{"formula": "ZrGeSi2O8", "sg": "C2/m", "xc": "DFT (PBEsol)", "mean atomic volume [Å^3/atom]": 9.5}
{"formula": "Pb2SnTiO6", "sg": "R3m", "xc": "MACE-MPA-0 (machine-learned potential)", "mean atomic volume [Å^3/atom]": 13.5}
{"formula": "sulvanite-type copper tantalum telluride", "xc": "PET-OMAD-S (machine-learned potential)", "mean atomic volume [Å^3/atom]": 25.2}
{"formula": "Cs2SnI6", "sg": "Fm-3m", "xc": "PET-OMat-S (machine-learned potential)", "mean atomic volume [Å^3/atom]": 48.8, "experimental value": "volume 43.67 Å³/atom (293 K, diffraction)"}
{"formula": "rock salt aluminum arsenide", "sg": "Fm-3m", "xc": "LAK", "mean atomic volume [Å^3/atom]": 18.4, "experimental value": "AlAs (F-43m): volume 22.67 Å³/atom (diffraction)"}
{"formula": "NaAu2", "sg": "Fd-3m", "xc": "DFT (PBE)", "mean atomic volume [Å^3/atom]": 20.9, "experimental value": "volume 20.16 Å³/atom (diffraction)"}
{"formula": "ordered MgZr0.5Ti0.5O3", "sg": "I4mm", "xc": "DFT (PBEsol)", "mean atomic volume [Å^3/atom]": 13.3}
{"formula": "Zn2Cd3Sn3O8", "sg": "P4mm", "xc": "rev-vdW-DF2", "mean atomic volume [Å^3/atom]": 16.4}
{"formula": "ordered TaSi0.75Ge0.25", "sg": "Cmmm", "xc": "DFT-LDA", "mean atomic volume [Å^3/atom]": 15.4}
{"formula": "bismuth oxytelluride (Bi2O2Te)", "sg": "I4/mmm", "xc": "MACE-MPA-0 (machine-learned potential)", "mean atomic volume [Å^3/atom]": 20.6}
{"formula": "Mn6PbO8", "sg": "Fm-3m", "xc": "PBE+U", "mean atomic volume [Å^3/atom]": 15.8}
{"formula": "ZrPtSe4", "sg": "P2/m", "xc": "rVV10", "mean atomic volume [Å^3/atom]": 24.1}
{"formula": "Ti3Pb", "sg": "P6_3/mmc", "xc": "SevenNet-0 (machine-learned potential)", "mean atomic volume [Å^3/atom]": 18.8}
{"formula": "ordered NiSi0.25Ge0.75", "sg": "Pm", "xc": "DFT-LDA", "mean atomic volume [Å^3/atom]": 12.5}
{"formula": "NaCsGeBr6", "sg": "F-43m", "xc": "PET-MAD-S 1.6 (machine-learned potential)", "mean atomic volume [Å^3/atom]": 35.7}
{"formula": "Ca2Cr15Ga2", "sg": "R-3m", "xc": "DFT (PBE)", "mean atomic volume [Å^3/atom]": 13.8}
{"formula": "Ba2ScTaO6", "sg": "Pmm2", "case": "under uniaxial strain of +3% in the [100] direction", "xc": "DFT (PBEsol)", "remark": "doubtful", "mean atomic volume [Å^3/atom]": 14.0}
{"formula": "SrHfCu2Sb4", "sg": "P4mm", "case": "at 6 GPa", "xc": "DFT (PBE)", "mean atomic volume [Å^3/atom]": 21.6}
{"formula": "K3Au3Bi2", "sg": "P-6m2", "xc": "DFT (PBEsol)", "mean atomic volume [Å^3/atom]": 28.9}
{"formula": "wurtzite BeTe", "sg": "P63mc", "case": "-2.25% biaxial strain in the (0001) plane", "xc": "vdW-DF-C09", "mean atomic volume [Å^3/atom]": 21.4}
{"formula": "Ca6BiPbN2", "sg": "Fm-3m", "xc": "DFT-LDA", "mean atomic volume [Å^3/atom]": 22.2}
{"formula": "Cu2PbSnTe5", "sg": "P3m1", "xc": "DFT-LDA", "mean atomic volume [Å^3/atom]": 25.3}
{"formula": "GdPd3", "sg": "Pm-3m", "case": "+1.6% isotropic strain within the (110) plane", "xc": "MACE-MPA-0 (machine-learned potential)", "mean atomic volume [Å^3/atom]": 18.5, "experimental value": "unstrained GdPd3 (Pm-3m): volume 16.98 Å³/atom (diffraction)"}
{"formula": "B4N3P", "sg": "Pmm2", "case": "under uniaxial strain of +3.6% in the [010] direction", "xc": "DFT (PBEsol)", "mean atomic volume [Å^3/atom]": 7.4}